Simulation summary

Q: What does WC give for Hf3N8Si3 in C2, No. 5?
A: The calculated direct band gap is 1.793 eV.

Q: What does r2SCANh give for CSn in R3m, No. 160?
A: The calculated direct band gap is 1.538 eV.

Task: estimate the M05 result for Br2ITl in P63/mmc, No. 194.
Answer: calculated direct band gap 3.972 eV

Q: What does GW (G0W0 from HSE06) give for CNa in I41/acd, No. 142?
A: The calculated direct band gap is 6.389 eV.

Task: estimate the GW (G0W0 from HSE06) result for Mo3WO12 in Cm (+2% biaxial strain in the (001) plane).
Answer: calculated direct band gap 3.916 eV

Task: estimate the evGW@r2SCAN result for hexagonal CNa2O3 (ε_biax = -1.5% in the (0001) plane, all other strains zero).
Answer: calculated direct band gap 7.272 eV

Task: estimate the TASK result for γ-GaSe in R3m (+1.5% uniaxial strain along [11-20], other dimensions held).
Answer: calculated direct band gap 2.154 eV
When unstrained GaSe (R3m) is measured, the band gap is 2.0 eV.

Task: estimate the HSE06 result for chalcopyrite AgAlTe2 (-3% isotropic strain within the (100) plane).
Answer: calculated direct band gap 2.138 eV, hole effective mass (harmonic mean over directions) 0.334 mₑ, energy difference ΔE with respect to the unstrained lattice 9.719 meV per atom and average in-plane normal stress (+ tensile, − compressive) -1.699 GPa
Measurements on unstrained AgAlTe2 (I-42d) find a band gap of 2.35 eV.

Task: estimate the r2SCAN+D4 result for C8H26Al2N4 in P-1 (remark: doubtful: the cell isn't fully relaxed).
Answer: calculated direct band gap 4.226 eV

Task: estimate the QSGW result for CdO6Sc2Sn in R3, No. 146.
Answer: calculated direct band gap 5.402 eV

Q: What does DD-r2SCANH give for C20H16Br2 in P-1?
A: The calculated direct band gap is 5.723 eV.

Task: estimate the HSE06+D3 result for BiSb5Se6Te3 in P3m1, No. 156.
Answer: calculated direct band gap 0.920 eV